B2 iron monoaluminide by CHGNet 0.3.0 (machine-learned potential) → volume 11.8 Å³/atom [measured: volume 12.32 Å³/atom (diffraction)]
CaMgCl4 in #12, C2/m ordered phase, 50% dissimilar pairs by r2SCAN+rVV10 → electron effective mass 0.76 m_e
BaSrTi2O6 (BST50) in #25 by DFT-r2SCAN → electron effective mass 0.70 m_e
MnCdSb2S2 in #6 by SevenNet-l3i5 (machine-learned potential) → formation energy -0.27 eV/atom
TiTa2NbN4 in #10, P = 1.5 GPa by DFT-r2SCAN → lattice constant a 5.323 Å, lattice constant b 3.080 Å, lattice constant c 5.370 Å, density 11.16 g/cm³, mean distance to the nearest neighbour 2.166 Å, shortest distance from Ta to its first shell of neighbours 2.152 Å
C15 YIr2 by DFT-PBEsol → density of states within about 0.2 eV of the Fermi level 0.606 states/eV per atom
SnPtS4 in #156 by PBE+rVV10L → formation energy -0.44 eV/atom
GeBi2Te4, 2D sheet, -1% in-plane uniaxial strain perpendicular to the shortest lattice vector by revPBE (remark: doubtful) → ionization potential 4.58 eV